Simulation summary

formula  symmetry  system  method  remark  result  experiment
Ba2Ag3Al4Sn  P-4m2  neutral Ba vacancy, 30-atom cell  DFT-HSE06  -  density of states within about 0.4 eV of the Fermi level 0.461 states/eV per atom  -
tetragonal CaSc2In3  P4/mmm  (110) facet, 10.1 Å film  DFT-PBEsol  doubtful  density of states within about 0.2 eV of the Fermi level 0.710 states/eV per atom  -
ScAlGe  P4/nmm  Ta substituting for Sc, 1 in 8  DFT-r2SCAN  -  density of states within about 0.4 eV of the Fermi level 0.421 states/eV per atom  -
L12 PdCu3  Pm-3m  Nb-on-Pd substitution, 1 in 8  DFT-HSE06  -  density of states within about 0.4 eV of the Fermi level 0.279 states/eV per atom  -
HfAuAg  -  (110) film, about 8 Å thick, with Hg for the outermost Ag  DFT-HSE06  -  density of states within about 0.2 eV of the Fermi level 0.485 states/eV per atom  -
tetragonal ordered InP0.5As0.5  P4/mmm  (110) facet, 13.9 Å film  DFT-r2SCAN  -  surface energy 0.42 J/m2  -
tetragonal Sr2Pt3Ga4Sn  P-4m2  neutral vacant Ga site (site 1 of 3), 30-atom cell  optB88-vdW  -  density of states within about 0.4 eV of the Fermi level 0.444 states/eV per atom  -
tetragonal ordered Rb0.5Na0.5MgP  P4mm  -  DFT-PBEsol  -  elastic constant C13 15.76 GPa; elastic constant C33 24.07 GPa; elastic constant C44 10.00 GPa; Poisson's ratio (Hill average) 0.239  -
monoclinic NaBiZr2O6  C2/m  neutral Na self-interstitial, 30-atom cell  DFT-HSE06  -  largest shift of a host atom 1.721 Å  -
tetragonal La3Cu  P4/mmm  -  DFT-PBEsol  -  elastic Debye temperature 188.2 K  -
Ba2ZrTiO6  P4mm  -  PBEsol+U  -  calculated widest gap near the Fermi level 2.632 eV; calculated gap between filled and empty levels 2.632 eV  Ba2ZrTiO6 (alloy, Pm-3m): band gap = 3.3 eV (diffuse reflectance)
alpha-quartz silica  P3221  Pb-on-Si substitution, 1 in 9  B3PW91  -  calculated widest gap near the Fermi level 4.692 eV; calculated gap between filled and empty levels 4.692 eV  undoped SiO2 (quartz, P3121): band gap = 9.0 eV (approximate)